C6H4PbS2 (P21/c): theory against experiment

Volume
- calculated, r²SCAN+rVV10: 12.84 Å³/atom
- lab: 13.05 Å³/atom (293 K, diffraction)